First-principles data

* A15 V3Pt (Pm-3n): HSE12 volume 13.5 Å³ per atom; vs experiment: volume = 13.89 Å³/atom (diffraction)
* TaZrInGa (P4mm): DFT (PBEsol) formation energy -0.23 eV per atom
* HfVRuNi (P4mm): r2SCAN meta-GGA density of states within about 0.4 eV of the Fermi level 0.963 states/eV per atom
* FeIr<sub>2</sub>Co (P4/mmm): SevenNet-0 (machine-learned potential) bulk modulus 288 GPa
* RbScSe<sub>2</sub> (R3m): PET-OMAD-S (machine-learned potential) volume 26.7 Å³ per atom
* RuWCo<sub>2</sub> (Pmm2), 3 + 3 superlattice: PET-OMat-S (machine-learned potential) volume 12.6 Å³ per atom
* B2 NiMn (Pm-3m): HSE06 hybrid DFT formation energy -0.43 eV per atom
* SrMgPd<sub>2</sub>Si<sub>2</sub> (P-3m1): PBEsol+DMFT largest lasting moment of a d shell in the paramagnet 0.012 μB, largest instantaneous moment of a d shell 0.671 μB, mass enhancement of the quasiparticles 1.005
* CuInTe<sub>2</sub> (Pmn2<sub>1</sub>): PET-OMat-S (machine-learned potential) shear modulus (Hill average) 15.35 GPa, Young's modulus (Hill average) 40.81 GPa, Poisson's ratio (Hill average) 0.329, longitudinal speed of sound in a polycrystal 3.239 km/s, transverse speed of sound in a polycrystal 1.633 km/s, elastic Debye temperature 173.0 K; vs experiment: CuInTe2 (I-42d): longitudinal speed of sound = 3.516 km/s (polycrystal, 295 K, ultrasonic pulse-echo), transverse speed of sound = 1.85 km/s (at room temperature, by ultrasonic pulse-echo, on a polycrystal), Debye temperature = 195 K (calorimetric, specific heat); CuInTe2 (chalcopyrite, I-42d): Young's modulus = 64 GPa (ultrasound); CuInTe2 (I-42d): Poisson's ratio = 0.313
* LiBa<sub>2</sub>CuO<sub>4</sub> (P4/mmm): SevenNet-l3i5 (machine-learned potential) formation energy -1.82 eV per atom
* ordered Ba<sub>0.5</sub>Ca<sub>0.5</sub>ZnBiH (Pm), 1 + 1 superlattice: r2SCAN meta-GGA formation energy -0.61 eV per atom
* ScWFe (Imma): v2-sregTM density of states within about 0.4 eV of the Fermi level 0.752 states/eV per atom, spin polarisation near the Fermi level -4.42 %, largest spin moment on one atom 0.960 μB
* MgPt2In (P4/mmm): r2SCAN meta-GGA density of states within about 0.4 eV of the Fermi level 0.285 states/eV per atom
* AgAuAl<sub>2</sub>S<sub>4</sub> (P3m1), 3 + 3 superlattice: DFT (PBEsol) (remark: doubtful) hole mass (harmonic mean over directions) 0.998 m_e
* Ni2TeSe3S3 (P-31m), 2 + 2 superlattice: TASK density of states within about 0.4 eV of the Fermi level 0.566 states/eV per atom
* WC-type RuC: MS-PBEl volume 9.8 Å³ per atom
* ordered YNiCuZn<sub>0.5</sub>Cd<sub>0.5</sub> (Pc), 2 + 2 superlattice: r2SCAN meta-GGA volume 17.7 Å³ per atom
* HfTiTe4 (C2/m): SCAN density of states within about 0.4 eV of the Fermi level 0.386 states/eV per atom
* HfZrCSe (P-6m2): PET-OMAD-S (machine-learned potential) shear modulus (Hill average) 106.1 GPa, Young's modulus (Hill average) 259.4 GPa, elastic constant C11 267.8 GPa, elastic constant C12 83.95 GPa, elastic constant C13 99.96 GPa, elastic constant C33 300.8 GPa
* MgAlGaSe4 (P222), 1 + 1 superlattice: PET-OMAD-S (machine-learned potential) elastic Debye temperature 251.8 K
* ordered ZrNbAl<sub>0.5</sub>Ga<sub>0.5</sub> (P4mm), 1 + 1 superlattice: r2SCAN meta-GGA density 6.721 g/cm³, mean distance to the nearest neighbour 2.791 Å, lattice constant a 3.869 Å, lattice constant c 7.676 Å, mean distance from Ga to its 9 nearest neighbours 2.822 Å, mean distance from Al to its 9 nearest neighbours 2.829 Å
* ScAgCuIn (F-43m): HSE06 hybrid DFT bulk modulus 94 GPa
* Ba<sub>2</sub>Sr<sub>2</sub>SbBiO (Cm), 2 + 2 superlattice: HSE06 hybrid DFT mean distance from Ba to its nearest neighbour 2.860 Å, mean distance from Sr to its nearest neighbour 2.703 Å
* CuIn2AsS2 (I-4m2): PET-OMat-S (machine-learned potential) shear modulus (Hill average) 24.40 GPa, Young's modulus (Hill average) 64.12 GPa, elastic constant C11 101.6 GPa, elastic constant C12 28.54 GPa, elastic constant C13 46.71 GPa, elastic constant C33 71.50 GPa
* ordered Ca<sub>3</sub>Sn<sub>0.5</sub>Ge<sub>0.5</sub>O (P4/mmm), 1 + 1 superlattice: vdW-DF-cx (remark: doubtful: it includes the strain energy of another functional's geometry) formation energy -1.84 eV per atom
* CrWB<sub>8</sub> (P2/m), 1 + 1 superlattice: PET-OMat-S (machine-learned potential) bulk modulus 266 GPa
* Ti<sub>4</sub>CdAu (P4/mmm), 1 + 1 superlattice: r2SCAN+rVV10 (remark: doubtful: it includes the strain energy of another functional's geometry) formation energy -0.23 eV per atom
* FeNi4 (I4/m): AM05+SOC density of states within about 0.4 eV of the Fermi level 1.177 states/eV per atom, largest spin moment on one atom 2.677 μB, largest orbital moment on one atom, in size 0.051 μB
* TiPtCuAu (I-4m2): EAM (force field) (remark: doubtful: it relaxed to a cell whose proportions differ from the given one's by over 8%) elastic constant C44 71.74 GPa, highest zone-centre vibration of the computed cell 239.4 cm⁻¹, Poisson's ratio (Hill average) 0.401
* SrFeO<sub>2</sub> (Cmcm): r2SCAN+rVV10 magnetic moment 1.00 μB per atom
* Co<sub>6</sub>NiPt (P4/mmm), 2 + 2 superlattice: r2SCAN meta-GGA density of states within about 0.4 eV of the Fermi level 0.861 states/eV per atom, spin polarisation near the Fermi level -67.36 %, largest spin moment on one atom 2.072 μB
* SrEuCa<sub>2</sub>Mg<sub>2</sub>P<sub>2</sub>As<sub>2</sub> (Cm), 1 + 1 superlattice: HSE06 hybrid DFT largest spin moment on one atom 6.714 μB